In experiments on VPt2 (Immm), the formation enthalpy is -111.6 kJ/mol (direct synthesis calorimetry at 1473 K). MoPt2-type VPt2 in Immm was studied in DFT (r2SCAN), where its energy of formation equals -0.62 eV/atom.